DFT results

crystal & space group & system & method & remark & result & experiment \\
\hline
Zr3IrAu2Zn3 & P-62m, hexagonal & - & HSE06 hybrid DFT & - & calculated bandgap energy 0.0 eV & - \\
CsRbNa2ZrTiO6 & Amm2, orthorhombic & - & r2SCAN meta-GGA & - & mean separation ⟨d⟩ between zirconium and its 5 closest neighbors 2.049 Å & - \\
ZnSnAs2 & P-4m2, tetragonal & - & PET-OMat-S (machine-learned potential) & - & cell volume per atom 26 Å^3/atom & ZnSnAs2 (I-42d): volume = 25.04 Å³/atom (diffraction) \\
Sn3Se4 & C2/m, monoclinic & - & HSE12s+SOC & - & calculated bandgap energy 0.0 eV & - \\
Ce2N2S & P-3m1, trigonal & - & r2SCAN meta-GGA & doubtful & hole eff. mass (directional harmonic avg.) 1.187 m₀ & - \\
MoW2N3 & Cm & - & PET-MAD-S 1.6 (machine-learned potential) & - & E_form -0.3 eV per atom & - \\
BaInGa3 & I-4m2 & - & r2SCAN meta-GGA & - & mass density 6.330 g/cm³; ⟨dNN⟩ 2.843 Å; a 4.679 Å; lattice parameter c 11.06 Å; average In-site bond length (4 nearest neighbors) 2.769 Å & - \\
CaS3 & Aea2, orthorhombic & - & HSE06 hybrid DFT & - & E_form -1.0 eV per atom & - \\
Zr2SnS5Se & P3m1, trigonal & 1 GPa & r2SCAN+D3(BJ) & - & calculated direct gap Eg,dir 1.367 eV & - \\
TiWCr2 & Fm-3m, cubic & - & r2SCAN meta-GGA & - & cell volume per atom 14 Å^3/atom & - \\
YSeI & Pmmn, orthorhombic & - & sX-LDA & - & calculated direct gap Eg,dir 2.661 eV & - \\
GaAl3N4 & P3m1 & - & HSE06+BSE & - & n at 589 nm including e–h interaction 2.255 & - \\
InNiF6 & R-3, rhombohedral & +3% [0001] uniaxial strain, lateral dimensions fixed & r2SCAN meta-GGA & - & net spin moment 0.4 μB/atom & - \\
YMoB4 & P6/mmm, hexagonal & - & PET-OMat-S (machine-learned potential) & - & cell volume per atom 10 Å^3/atom & YMoB4 (Pbam): volume = 10.51 Å³/atom (diffraction) \\
Mo2Pt3Ni & P-6m2, hexagonal & - & HSE06 hybrid DFT & - & lowest zone-centre optic mode frequency (negative when imaginary) 54.29 1/cm & - \\
CoAg5 & P4/mmm, tetragonal & - & HSE06 hybrid DFT & - & lowest zone-centre optic mode frequency (negative when imaginary) 28.31 1/cm & - \\
SiSe2O6 & P21/c, monoclinic & - & r2SCAN meta-GGA & - & average high-frequency dielectric constant 3.258; directionally averaged long-wavelength refractive index 1.805 & - \\
K2GeMoN4 & I-4, tetragonal & - & MACE-MPA-0 (machine-learned potential) & - & cell volume per atom 17 Å^3/atom & - \\
CaHfF6 & C2/m, monoclinic & - & DFT (PBEsol) & - & lowest zone-centre optic mode frequency (negative when imaginary) 28.65 1/cm; average high-frequency dielectric constant 1.961; directionally averaged long-wavelength refractive index 1.401 & - \\
Ru2NiAl3 & P-3m1, trigonal & 7.5 GPa & revTPSS & - & density of states N(E) averaged over approximately EF ± 0.2 eV 0.220 states/eV per atom & - \\
SrRuIrAs2 & I-4m2 & on the lattice of BaRuIrAs2 & HSE06 hybrid DFT & - & density of states N(E) averaged over approximately EF ± 0.2 eV 0.311 states/eV per atom & - \\
CdIn2PbO6 & R3, rhombohedral & - & HSE06 hybrid DFT & - & lowest zone-centre optic mode frequency (negative when imaginary) 99.05 1/cm & - \\
KMg4SbBi2 & P4/mmm, tetragonal & uniaxial strain ε = +1.6% along [001] & PET-OMAD-S (machine-learned potential) & without LO-TO splitting & highest Γ-point phonon frequency 257 1/cm & - \\
Y3AlN & Pm-3m, cubic & (111) in-plane biaxial strain of +0.8% & r2SCAN meta-GGA & - & bulk resistivity × MFP, c direction 22.54 10⁻¹⁶ Ω m²; E_strained − E_unstrained 1.808 meV atom⁻¹; average of the two in-plane principal stresses (tension taken as positive) 1.635 GPa & - \\
BaSrSn & F-43m, cubic & - & r2SCAN meta-GGA & - & mass density 4.091 g/cm³; ⟨dNN⟩ 3.565 Å; a 8.233 Å; average Sn-site bond length (8 nearest neighbors) 3.565 Å & - \\
Bi4Sb2S3 & P-3m1, trigonal & (0001) in-plane biaxial strain of +1.5% & HSE06+D3 & - & lowest zone-centre optic mode frequency (negative when imaginary) -73.49 1/cm & - \\
ordered Sc0.5In0.5N & R-3m, rhombohedral & - & DFT (PBEsol) & - & B0 196 GPa & - \\
Zn4S2SeTe & I-4 & - & DFT (PBEsol) & - & directionally averaged long-wavelength refractive index 2.695 & - \\
Se5S3 & P1, triclinic & 6 GPa & HSE06+D3 & - & cell volume per atom 22 Å^3/atom & - \\
Au2N2C2SO & Pm, monoclinic & (001) in-plane biaxial strain of +3% & HSE06+D3 & - & longest S–neighbour distance in the first coordination sphere 1.555 Å & - \\
Sr2BiTaO6 & Fm-3m, cubic & - & DFT (PBEsol) & - & cell volume per atom 15 Å^3/atom & - \\
M'-type YTaO4 & - & (100) in-plane biaxial strain of +1% & DFT (PBEsol) & - & low-frequency dielectric constant 17 & - \\